| compound | space group | system | method | volume [Å³ per atom] | measured |
|---|---|---|---|---|---|
| LuGe<sub>2</sub>TaO<sub>6</sub> | #123 | - | GGA-PBEsol | 13.6 | - |
| Ga<sub>2</sub>NP | #115 | under uniaxial strain of -2.4% in the [100] direction | SCAN | 15.3 | - |
| ThRh<sub>2</sub> | #227 | - | r²SCAN | 18.4 | ThRh2 (P63/mmc): volume 18.09 Å³/atom (diffraction) |
| rock-salt ScN | - | - | LDA | 10.9 | volume 10.94 Å³/atom (diffraction) |
| ordered Hg<sub>0.5</sub>Zn<sub>0.5</sub>Te | #160 | - | r²SCAN | 31.8 | - |
| Pb2ZrTiO6 | Amm2 | -1% uniaxial strain along [010] | GGA-PBE | 14.5 | - |
| ordered Sc<sub>3</sub>Mg<sub>0.5</sub>Cd<sub>0.5</sub>C | #225 | +1.5% isotropic strain within the (001) plane | MACE-MPA-0 (machine-learned potential) | 19.4 | - |
| MnTe | #194 | +2.4% isotropic strain within the (0001) plane | GGA-PBEsol | 22.7 | unstrained MnTe (Fm-3m): volume 26.73 Å³/atom (diffraction) |
| ordered Ge<sub>0.6</sub>Si<sub>0.4</sub> | #166 | -1.2% isotropic strain within the (0001) plane | r²SCAN | 21.3 | - |
| MgCd2Zn3O6 | Cm | - | PET-OMat-S+D3(BJ) (machine-learned potential) | 13.5 | - |
| boehmite (HAlO<sub>2</sub>) | #36 | +1.6% isotropic strain within the (010) plane | PBE+D3(BJ) | 8.1 | unstrained HAlO2 (Cmc21): volume 8.16 Å³/atom (diffraction) |
| ordered Ga<sub>0.75</sub>Al<sub>0.25</sub>P<sub>0.25</sub>As<sub>0.75</sub> | #38 | - | LDA | 21.6 | - |
| ordered Si<sub>0.625</sub>Ge<sub>0.375</sub> | #215 | at a pressure of 2 GPa | LAK | 21.2 | - |
| La2TiO5 | Pnma | -1% biaxial strain in the (001) plane | GGA-PBEsol | 15.1 | unstrained La2TiO5 (Pnma): volume 15.47 Å³/atom (diffraction) |
| Pb<sub>3</sub>SnF<sub>10</sub> | #47 | - | LDA | 13.3 | - |
| ZnBi | #61 | -0.8% isotropic strain within the (001) plane | SevenNet-l3i5 (machine-learned potential) | 28.3 | unstrained ZnBi (P63mc): volume 33.44 Å³/atom (diffraction) |